DFT results

Compound, Symmetry, System, Method, Remark, Result, experimental value
PdPtI4, Pc, -, LDA, -, formation enthalpy -0.6 eV per atom, -
potassium indium chromium fluoride KInCr2F10, "Pmma, orthorhombic", -, PBE+U, -, formation enthalpy -2.9 eV per atom, -
niobium aluminum antimonide Nb6AlSb, "Pm-3, cubic", under uniaxial strain of +1% in the [111] direction, PBE, -, lattice parameter a 5.250 angstrom; crystal density 8.104 g cm⁻³; average nearest-neighbour interatomic distance 2.662 angstrom; shortest Sb–neighbor distance in the first coordination shell 2.946 angstrom; d_max from Sb to its first coordination shell 2.949 angstrom; average transverse strain -0.392 %, -
vanadous chloride, "C2/m, monoclinic", -, PBE+D3(BJ), -, magnetization M 0.0 μB per atom, -
rock-salt ZrN, Fm-3m, +4.5% biaxial strain in the (110) plane, PBEsol, -, density of states within about 0.2 eV of the Fermi energy 0.331 states/eV per atom; Fermi-surface average of vF 9.914 10⁵ m/s; strain energy 69.79 meV per atom; average of the two in-plane principal stresses (tension taken as positive) 19.96 GPa, -
CoPd intermetallic, "R-3m, rhombohedral", under uniaxial strain of -0.5% in the [0001] direction, PBEsol, -, average transverse strain 0.121 %, -
TaNbN2, P3m1, at 20 GPa, r2SCAN, -, lattice parameter a 3.055 angstrom; c-axis lattice parameter 18.04 angstrom; crystal density 10.32 g cm⁻³; average nearest-neighbour interatomic distance 1.936 angstrom; shortest N–neighbor distance in the first coordination shell 1.930 angstrom; d_max from N to its first coordination shell 2.070 angstrom, -
AuHO2, -, "sheet, +0.75% uniaxial strain along a shortest lattice vector", PBE0@PBE, doubtful, CBM depth below vacuum 4.3 eV, -
Al2TaNbO8, Cm, -, PET-MAD-S 1.6+D3(BJ) (machine-learned potential), -, V/N 12 Å3/atom, -
wurtzite indium monoarsenide, "P6_3mc, hexagonal", -, HSE06, -, calculated minimum direct band gap 0.217 eV, "InAs (wurtzite, P63mc): band gap = 0.44 eV (nanostructure, 300 K, polarized photocurrent spectroscopy)"
SnGeO3, Amm2, -, MACE-MPA-0 (machine-learned potential), without LO-TO splitting, highest Γ-point phonon frequency 670 cm-1, -
hafnium(IV) silicate, "Cmmm, orthorhombic", -, PBEsol+U, -, hole effective mass (harmonic mean over directions) 1.649 m₀, -
yttrium scandium aluminum nitride YSc2AlN4, "P1, triclinic", P1 atomic arrangement with 58% mixed pairs, SCAN, doubtful: it includes the strain energy of another functional's geometry, relative energy taking the Cm atomic ordering with 54% unlike-species pairs as zero 27.97 meV per atom, -
magnesium cadmium zinc sulfide MgCd2ZnS4, "Cm, monoclinic", keeping the MgCd2ZnSe4 lattice, r2SCAN, -, average nearest-neighbour interatomic distance 2.524 angstrom; mean distance d_avg of the 4 nearest atoms from the S site 2.587 angstrom, -
lead zirconate titanate 50/50, "P4/mmm, tetragonal", at 3 GPa, mBJ, -, hole effective mass (harmonic mean over directions) 0.552 m₀, -
zirconium platinum silicide ZrPtSi4, "Amm2, orthorhombic", at 3 GPa, PBEsol, -, density of states within about 0.2 eV of the Fermi energy 0.460 states/eV per atom, -